| Crystal | Symmetry | System | Functional | Remark | Result | expt. |
|---|---|---|---|---|---|---|
| NiAs-type manganese monoselenide | - | ε<sub>biax</sub> = +2% in the (0001) plane, all other strains zero | PBE | - | calculated minimum direct energy gap 0.591 eV | MnSe (F-43m): band gap = 3.4 eV (film) |
| VWN<sub>2</sub> | P4/mmm | - | WC | - | net magnetization 0.23 Bohr magnetons per atom | - |
| KLiTa<sub>2</sub>O<sub>6</sub> | Pmm2 | -1.6% [010] uniaxial strain | MACE-MPA-0 (machine-learned potential) | - | V/N 12.9 Å^3/atom | - |
| Mg<sub>2</sub>SnGeN<sub>4</sub> | Pc | ε<sub>biax</sub> = +2% in the (001) plane, all other strains zero | mBJ | - | hole effective mass (harmonic mean over directions) 0.770 m₀ | - |
| Co<sub>2</sub>Ni<sub>3</sub>Si<sub>10</sub> | Immm | under +0.75% shear between [100] and [001] | SevenNet-l3i5 (machine-learned potential) | - | strain energy per atom 0.044 meV atom⁻¹; tangential stress 0.143 GPa | - |
| MoPF | P-6m2 | - | LDA | doubtful: it includes the strain energy of another functional's geometry | ΔH<sub>f</sub> -0.83 eV per atom | - |
| W<sub>2</sub>MoSe<sub>9</sub> | P-3m1 | - | PET-MAD-S 1.6 (machine-learned potential) | without LO-TO splitting | maximum zone-center phonon frequency (no LO-TO splitting) 320 1/cm | - |
| YInGaSb<sub>3</sub> | C2/m | - | PBEsol | - | ΔH<sub>f</sub> -0.26 eV per atom | - |
| Ti2PdSi3 | C222 | - | LDA | - | density of states N(E) averaged over approximately E<sub>F</sub> ± 0.4 eV 0.762 states/eV per atom | - |
| Ag3CuIn8 | C222 | - | PBE | doubtful | density of states N(E) averaged over approximately E<sub>F</sub> ± 0.4 eV 0.342 states/eV per atom | - |
| Zr3Co2Ga6 | Pmmn | - | PBE | - | V/N 16.3 Å^3/atom | - |
| ScPb<sub>2</sub>BiO<sub>6</sub> | Amm2 | lattice parameters set to ScPb<sub>2</sub>NbO<sub>6</sub> values | HSE06 | - | calculated minimum direct energy gap 0.917 eV | - |